DFT results

## FeB-type HfSi, (010) face, 9.4 Å thick
PET-OMAD-S (machine-learned potential) results
surface formation energy: 2.00 J m⁻²

## Al5In3P8 [Cm, monoclinic], neutral aluminum antisite on the phosphorus site (site 7 of 8), 32 atoms per supercell
HSE06+D3(BJ) results
remark: doubtful
theoretical width of the largest electronic gap close to EF: 0.400 eV
net spin magnetic moment per cell: 0.500 Bohr magnetons
maximum local spin moment: 0.079 Bohr magnetons

## B2 WMo [Pm-3m], (110) surface, 13.3 Å film
DFT (LDA) results
theoretical bandgap energy: 0.00 eV

## FeCo [Pm-3m, cubic], (110) face, 7.7 Å thick
EAM (force field) results
surface formation energy: 1.75 J m⁻²

## β-Ge3N4 [P63/m], (0001) surface, 7.7 Å film
DFT (r2SCAN) results
electron affinity (EA): 5.11 eV

## NiO [R-3m, rhombohedral], neutral lithium in an interstitial position, 28 atoms per supercell
DFT-PBE results
remark: doubtful: the moment doesn't fit the electron count, so bands are partly filled on this k-mesh
theoretical width of the largest electronic gap close to EF: 0.514 eV
theoretical E_LUMO − E_HOMO: 0.000 eV
experimental value: undoped NiO (R-3m): band gap = 4.0 eV (powder, O K-edge x-ray emission and absorption)

## Cd3MgS2Se2 [Cm, monoclinic]
PET-OMat-S (machine-learned potential) results
volume: 27.2 Å³/atom

## beta-cristobalite SiO2 [I-42d, tetragonal]
DFT-PBEsol results
lattice parameter a: 5.004 Å
unit-cell edge length c: 7.351 Å
density: 2.168 g/cc
mean distance to the closest neighbouring atom: 1.621 Å
average distance between Si and its 4 nearest neighbours: 1.621 Å
experimental value: a = 5.07, c = 7.17 Å (β-cristobalite); SiO2 (hexagonal): density = 2650 kg/m³ (298 K)